Computed values

Formula	Space group	System	expt.	Functional	Remark	Result
NbTa₂N₃	P6̄2c, No. 190	neutral interstitial oxygen atom, 36 atoms per supercell, pure elements as reference	-	DFT-r2SCAN	doubtful: it includes the strain energy of another functional's geometry	defect formation energy -2.09 eV
Al₂PAs(112̄0)	R3m, No. 160	11.9 Å thin film	-	HSEsol	-	EA 4.24 eV
Al₂CoRu	R3̄m, No. 166	cobalt-site iron, substituted fraction x = 1/8	-	DFT-PBEsol	-	density of states within about 0.4 eV of the Fermi energy 0.603 states/eV per atom; DOS spin polarization near EF -18.95 %; total spin magnetic moment of the cell 2.603 Bohr magnetons; largest local magnetic moment (spin contribution) 1.768 Bohr magnetons
Cu₂Ag(112̄0)	P3̄m1, No. 164	6.7 Å thin film	-	DFT-r2SCAN	-	mean distance to the closest neighbouring atom 2.495 Å; geometric slab thickness excluding atomic radii 5.726 Å; closest atom–atom distance 2.410 Å
tetragonal silver indium sulfide(110)	-	4.1 Å thin film	-	DFT-PBEsol	-	mean distance to the closest neighbouring atom 2.411 Å; geometric slab thickness excluding atomic radii 2.979 Å; closest atom–atom distance 2.398 Å
CrTi₂N₃	Immm, No. 71	-	-	DFT-r2SCAN	-	net magnetization 0.32 μB per atom
PdMnGe	-	(101̄0) surface slab, roughly 10 Å in thickness, outermost Pd sites occupied by Pt	-	DFT (LDA)	-	density of states within about 0.2 eV of the Fermi energy 0.563 states/eV per atom; DOS spin polarization near EF -34.77 %; largest local magnetic moment (spin contribution) 3.413 Bohr magnetons
Si₄CGe₃	R3m, No. 160	-	-	DFT-PBEsol	-	density of states within about 0.4 eV of the Fermi energy 0.088 states/eV per atom
Ta2NbC3	P-3m1	(10-10) surface, 10.9 Å film	-	DFT-PBEsol	-	density of states within about 0.2 eV of the Fermi energy 0.410 states/eV per atom
GaAlAs2	P3m1	neutral As-on-Ga antisite (site 1 of 3), 48-atom cell	-	DFT-PBEsol	doubtful	total spin magnetic moment of the cell 0.191 Bohr magnetons; largest local magnetic moment (spin contribution) 0.020 Bohr magnetons
Al₄Ti(112̄0)	R3̄m, No. 166	5.9 Å thin film	-	EAM (force field)	-	surface energy 0.99 J m⁻²
chalcopyrite BeSiN2	I-42d	-	BeSiN2 (Pna21): volume 8.36 Å³/atom (diffraction)	SevenNet-0 (machine-learned potential)	-	atomic volume 8.5 Å³ per atom